[r2SCAN] SrNiV3O8 in R-3m: largest single-site spin moment (m_max) = 1.620 μ_B
[MACE-MPA-0 (machine-learned potential)] alpha-quartz SiO2 in P3221: E − E(C2/c) = 6.62 meV/atom
[r2SCAN] 4H-Ag in P6_3/mmc: frequency of the lowest Γ-point optical mode (negative values denote imaginary frequencies) = 49.99 1/cm
[PBEsol] tetragonal ZrNbN2 in P4/mmm, -1.5% biaxial strain in the (001) plane: V/N = 11 Å3/atom
[HSE06@PBE] Zr2S3Se in P3m1: computed band gap Eg = 1.3 eV
[PBEsol] Ti4InAlN2 in P-6m2, +2.4% biaxial strain in the (11-20) plane: V/N = 14 Å3/atom
[PBEsol] rhombohedral La4ZrSi2O12 in R-3, -2.4% biaxial strain in the (0001) plane: computed minimum direct energy gap = 3.814 eV
[PBEsol] CoCu in P-6m2, +0.75% biaxial strain in the (10-10) plane: lattice constant c = 4.215 angstrom, density = 9.188 g/cm^3, mean nearest-neighbour (NN) spacing = 2.454 angstrom, minimum first-shell coordination distance d_min of Co = 2.454 angstrom, largest Co–ligand distance in the first coordination shell = 2.546 angstrom, strain perpendicular to the (10-10) plane = -0.609 %
[PBE] cubic V3Ir in Pm-3n, on the lattice of Ti3Ir: frequency of the lowest Γ-point optical mode (negative values denote imaginary frequencies) = 108.1 1/cm
[PBEsol] CdZnSSe in Pmm2, at 1.5 GPa: electron effective mass m* = 0.10 mₑ
[SevenNet-l3i5+D3(BJ) (machine-learned potential)] tetragonal NaMg2Ta3O10 in P4/mmm: formation energy = -2.5 eV/atom
[PBE] LaLuTa2O8 in C2, -1.2% biaxial strain in the (100) plane: direction-averaged hole mass mh (harmonic mean) = 2.680 mₑ
[PET-MAD-S 1.6 (machine-learned potential)] orthorhombic Y3Ru in Pnma, -1% biaxial strain in the (001) plane: strain energy per atom = 1.458 meV/atom, average of the two in-plane principal stresses (tension taken as positive) = -0.846 GPa
[PBEsol] ZrTiO4 in Cmmm, -2.4% biaxial strain in the (100) plane, other dimensions held: strain energy per atom = 25.67 meV/atom, average of the two in-plane principal stresses (tension taken as positive) = -15.70 GPa
[HSE06] rhombohedral Ag3SBr in R3: computed band gap Eg = 1.3 eV; vs observed: Ag3SBr (cubic anti-perovskite, Pm-3m): band gap = 0.97 eV (film, photothermal deflection spectroscopy)
[PBEsol] tetragonal ordered Hf0.5Zr0.5S2 in P4/nbm (remark: doubtful): average high-frequency dielectric constant = 13.63, long-wavelength refractive index n∞ averaged over polarisation directions = 3.692
[PBEsol] TiV2NbO8 in Cmmm, -0.5% biaxial strain in the (001) plane: a-axis length = 6.481 angstrom, unit cell dimension b = 6.502 angstrom, lattice constant c = 5.889 angstrom, density = 4.960 g/cm^3, mean nearest-neighbour (NN) spacing = 1.943 angstrom, minimum first-shell coordination distance d_min of V = 1.908 angstrom
[r2SCAN] tetragonal SrHfO3 in P4/mbm: density = 7.656 g/cm^3, mean nearest-neighbour (NN) spacing = 2.181 angstrom, a-axis length = 5.739 angstrom, lattice constant c = 4.137 angstrom, smallest separation between any hafnium atom and another atom = 2.067 angstrom; vs observed: SrHfO3 (orthorhombic perovskite, Pnma): density = 7.6 g/cm³
[rev-vdW-DF2] trigonal Zr3CN2 in P-3m1, -0.75% biaxial strain in the (11-20) plane: near-Fermi-level density of states (DOS, window half-width ≈ 0.2 eV) = 0.302 states/eV per atom
[PET-OMAD-S (machine-learned potential)] monoclinic ordered W0.6Mo0.4 in C2/m, +2% biaxial strain in the (010) plane: V/N = 16 Å3/atom
[revPBE] wurtzite SiGe in P63mc: computed band gap Eg = 0.4 eV; vs observed: Si0.5Ge0.5 (alloy, amorphous): optical gap = 1.45 eV (film, hydrogenated a-Si,Ge:H, about 50 at.% Ge, glow discharge, Tauc plot)
[LDA] GaI3, sheet, on the lattice of InI3: ionization potential = 6.4 eV
[PBEsol] trigonal ordered Nb0.5Ta1.5CrC3 in P3: computed band gap Eg = 0.0 eV
[PBE] orthorhombic YIn3N4 in Cmmm: V/N = 13 Å3/atom
[PBE0] Mg5ZnO6 in C2/m: computed minimum direct energy gap = 6.193 eV
[PBEsol] orthorhombic Pb2SnS2Te in Immm, -4.5% biaxial strain in the (001) plane: largest Sn–ligand distance in the first coordination shell = 2.888 angstrom, strain perpendicular to the (001) plane = 4.064 %
[r2SCAN] trigonal Cd3MgZn2O6 in P31m, +0.5% uniaxial strain along [11-20]: frequency of the lowest Γ-point optical mode (negative values denote imaginary frequencies) = 71.81 1/cm
[PBE] cubic CsKSnCl6 in F-43m, -0.8% uniaxial strain along [001]: strain energy per atom = 0.064 meV/atom, longitudinal stress in uniaxial tension (+) or compression (−) = -0.080 GPa
[rev-vdW-DF2] trigonal CuInSn2 in P-3m1 (remark: doubtful: it includes the strain energy of another functional's geometry): formation energy = 0.0 eV/atom
[PBE] monoclinic LiMn2N2F2 in Cm, +1% biaxial strain in the (001) plane (remark: not the ground state): a-axis length = 9.890 angstrom, unit cell dimension b = 6.245 angstrom, lattice constant c = 6.596 angstrom, density = 3.678 g/cm^3, mean nearest-neighbour (NN) spacing = 1.888 angstrom, minimum first-shell coordination distance d_min of N = 1.790 angstrom
[PBEsol] rhombohedral GePb3C4 in R3m: density = 9.376 g/cm^3, mean nearest-neighbour (NN) spacing = 2.091 angstrom, a-axis length = 3.206 angstrom, lattice constant c = 44.31 angstrom, average first-shell bond length around the Pb site = 2.256 angstrom
[PBE] monoclinic GaAl2BP4 in Pm, -2% biaxial strain in the (001) plane: largest P–ligand distance in the first coordination shell = 2.423 angstrom, strain perpendicular to the (001) plane = 1.623 %